r²SCAN gives perovskite neodymium chromite a lowest optical phonon frequency at Γ of 94 1/cm.
the RPA on formation and cohesion (on r²SCAN's orbitals) gives eta-AuSn4 (Ccce, orthorhombic) a cohesive energy E_coh from ACFDT-RPA of 3.35 eV per atom.
r²SCAN predicts that CoCu (R-3m, rhombohedral) has a ΔE_f of 0.12 eV per atom.
r²SCAN+rVV10 gives Sc3AsTe3 (I4132, cubic) a theoretical density of 5.31 g/cm3, a formation energy with respect to competing phases of 19 meV/atom, an E_coh of 4.79 eV per atom and a N(E_F) of 0.07 per eV per atom.
r²SCAN predicts that a dilute Tc solute in Pd2B (Pnnm) has an enthalpy of solution of Tc substituting for Pd of 0.65 eV, a solution energy of Tc on the Pd site at saturation of 1.52 eV, a ΔV per Tc-for-Pd substitution of -0.1 Å^3 and a solute–vacancy binding energy of Tc substituting for Pd of -0.28 eV.
PBEsol gives rock salt lutetium monotelluride a bulk elastic modulus of 74 GPa.
r²SCAN+rVV10 gives Mn2GeC (P63/mmc, hexagonal) a maximum local moment m_max of 2.07 μB, a saturation magnetic polarisation J_s of 0.00 T, an absolute value of the spin polarization at E_F of 0.00 % and an E(lowest non-FM order) − E(FM) of -59 meV per magnetic atom.
HSEsol gives PbMg7Cd24Te32 (Fmm2) a theoretical electronic band gap of 1.29 eV.
r²SCAN gives ordered Ge0.875Si0.125 (P-43m, cubic) a ΔE_f of 0.00 eV per atom.
r²SCAN gives Sc3MgO (Pm-3m, cubic) a theoretical density of 3.24 g/cm3, a formation energy with respect to competing phases of -21 meV/atom, an E_coh of 4.65 eV per atom and a N(E_F) of 0.52 per eV per atom.
r²SCAN predicts that beta-strontium aluminate (P63, hexagonal) has a rigidity modulus of 46 GPa and a Young's modulus (Y) of 118 GPa.
r²SCAN predicts that TbPd5In2 (I4/mmm, tetragonal) has a rigidity modulus of 51 GPa and a Young's modulus (Y) of 137 GPa.
r²SCAN+rVV10 predicts that AgSbTe (Pnma, orthorhombic) has a rigidity modulus of 10 GPa and a Young's modulus (Y) of 27 GPa.
an optimally tuned hybrid (PBE-based, with a spin-orbit correction) predicts that Ag2Ga2TeSe3 (C2) has a min. direct gap minus E_g (optimally tuned hybrid DFT) of 0.00 eV.
r²SCAN gives Rb(O2)3 (C2/c, monoclinic) a volume of 15.3 Å³ per atom.
HSE06 (on a learned potential's structures, which DFT didn't relax again where its forces were small, with any size correction from that potential's own relaxations, and in HSE06's lattice) predicts that V3MoO6 (R3, rhombohedral) has a HSE06 migration barrier of interstitial Cu along the lowest-energy path of 2.023 eV.
r²SCAN predicts that the (1 0 0) facet of V3CrC (C2/m, monoclinic) (spin-restricted) has a work function φ of 4.77 eV.
r²SCAN+rVV10 predicts that CeNiSi2 (Cmcm, orthorhombic) has a ΔE_f of -0.85 eV per atom.
r²SCAN predicts that Cu2C3Se3 (P-1, triclinic) has a bulk elastic modulus of 46 GPa.
the study of doping limits (r²SCAN+rVV10, against HSE06's band edges) predicts that Bi2Sn2Te5 (P-3m1, trigonal) has an upper limit of the Fermi level under n-type doping, measured down from the CBM of 0.40 eV and a p-type pinning energy relative to the VBM of -0.07 eV.
PBEsol gives YSn2 (Cmcm) a rigidity modulus of 42 GPa and a Young's modulus (Y) of 104 GPa.
HSE06 predicts that YFe(BO3)2 (R-3, rhombohedral) has a net magnetization of 0.00 Bohr magnetons per atom.
the study of doping limits (r²SCAN, against HSE06's band edges) predicts that Ca2BeN2 (C2/m, monoclinic) has a p-type pinning energy relative to the VBM of 0.65 eV and an upper limit of the Fermi level under n-type doping, measured down from the CBM of -0.76 eV.
r²SCAN+rVV10 gives Cu2HgGeTe2S2 (C2, monoclinic) a ΔE_f of -0.23 eV per atom.
RPBE gives the (1 0 1) facet of Cs2Au3Sn (Pmma, orthorhombic) (remark: relaxed again to an a axis 6% longer than its try's) a RPBE adsorption energy of H of -0.29 eV.
r²SCAN+rVV10 gives Hf5Ga3 (P63/mcm) a rigidity modulus of 83 GPa and a Young's modulus (Y) of 205 GPa.
DD-r²SCANH with spin-orbit coupling predicts that barium zirconate (BaZrO3) (P63/mmc, hexagonal) has a theoretical electronic band gap of 5.62 eV. Measurements on BaZrO3 (Pm-3m) find a band gap of 4.93 eV (powder, diffuse reflectance).
r²SCAN predicts that ordered Hf0.75Ti0.25O2 (P-1, triclinic) has an elongation of the equilibrium crystal shape of 1.04, a particle flatness (Wulff model) of 1.087, a relative area of the most exposed facet family in the Wulff construction of 26 %, a Wulff-averaged surface energy of 1.26 J m-2, a formation energy of a 5 nm nanoparticle of -3.538 eV per atom and a Wulff crystal sphericity of 0.90.
r²SCAN+rVV10 predicts that BiSnSe2Br (C2/m, monoclinic) has a rigidity modulus of 14 GPa and a Young's modulus (Y) of 37 GPa.
r²SCAN gives LiHoO2 (P21/c, monoclinic) a volume of 12.7 Å³ per atom.
r²SCAN predicts that Bi12NiIn3O28 (P1, triclinic) has a bulk elastic modulus of 92 GPa.
r²SCAN predicts that the (1 1 0) facet of Cu2SiTeS2 (Cmc21, orthorhombic) has a surface formation energy of 0.37 J m-2.